Crystal, Space group, System, Theory, Remark, Result, experiment
spinel CdLu₂S₄, -, biaxially strained by +0.8% in the (001) plane, HSE06@PBE, -, computed smallest direct gap 2.150 eV, "unstrained CdLu2S4 (Fd-3m): band gap 2.5 eV (powder, 300 K, optical)"
GaAlCs₂S₄, C2, biaxially strained by +1.2% in the (001) plane, rev-vdW-DF2, -, volume 31.4 Å³ per atom, -
InScO₃, R3c, biaxially strained by +0.5% in the (101̄0) plane, RPBE, -, computed band gap 2.47 eV, -
Al₂GaScN₄, P4̄2m, -, LDA, doubtful: the result may have an error that comes from the set-up or the analysis, mean electron mass 0.48 electron masses, -
ZrHf₃O₈, I4̄2m, biaxially strained by +3% in the (100) plane, PBEsol, -, volume 11.4 Å³ per atom, -
InGa3N4, P3m1, -1.6% uniaxial strain along [0001], PBE, -, volume 12.7 Å³ per atom, -
InB₃N₂As₂, R3m, in the unit cell of GaB₃N₂As₂, GFN1-xTB (tight binding), -, density of states within about 0.2 eV of the Fermi level 0.087 states/eV per atom, -
NbOTe, Cmmm, -, LDA, -, density of states within about 0.2 eV of the Fermi level 0.692 states/eV per atom, -
InCo₄Fe₂Si, R3̄m, biaxially strained by +3% in the (0001) plane, PBE, -, net moment 1.37 μB per atom, -
NbTaAg₂O₆, R3, biaxially strained by +3% in the (0001) plane, PBEsol, -, strain normal to the (0001) plane -3.178 %, -
NiRb₂F₆, Fm3̄m, -, PBEsol, -, volume 16.4 Å³ per atom, volume 16.83 Å³/atom (diffraction)
In₂SbBi, P4mm, biaxially strained by -1.2% in the (110) plane, revTPSS, doubtful, density of states within about 0.2 eV of the Fermi level 0.339 states/eV per atom, -
Fe₂Li₂PAs, P4mm, -2.25% uniaxial strain parallel to [001], PBEsol, -, volume 13.5 Å³ per atom, -
Ti₂SSe₃, -, 2D sheet, PBE, -, density of states within about 0.2 eV of the Fermi level 0.226 states/eV per atom, -
Pt₂SSe₃, -, 2D sheet, r²SCAN+rVV10, doubtful, mean electron mass 0.38 electron masses, -
WMoS3Se, P3m1, -, PBE+D3(BJ), -, lattice constant a 3.181 Å; lattice constant c 12.27 Å; density 7.026 g/cm³; mean distance to the nearest neighbour 2.425 Å, -
V₂S₅, I4/mmm, -, r2SCAN, -, volume 28.9 Å³ per atom, -
PbMgF₆, P4/mmm, -, r2SCAN, -, volume 17.7 Å³ per atom, PbMgF6 (R-3): volume 13.88 Å³/atom (diffraction)
PbSe, Cmcm, under 3 GPa, rev-vdW-DF2, -, volume 26.8 Å³ per atom, "PbSe (Fm-3m) at ambient pressure: volume 28.45 Å³/atom (120 K, diffraction)"
AlBi₂ScO₆, R3, biaxially strained by +3% in the (0001) plane, PBE, -, mean electron mass 0.53 electron masses, -
PbBi2Te4, I-4m2, -, AM05, -, volume 35.6 Å³ per atom, -
AlBN₂, R3m, -, rSCAN, doubtful, hole mass (harmonic mean over directions) 0.665 m_e, -
MoHfO₅, Pm, -1.5% uniaxial strain parallel to [100], PBE, -, "hole mass (harmonic mean over directions) 2.095 m_e; energy relative to the unstrained cell 1.365 meV/atom; uniaxial stress, positive in tension -1.953 GPa", -
Mn₃LiKO₆, C2, -, SevenNet-0 (machine-learned potential), -, volume 12.6 Å³ per atom, -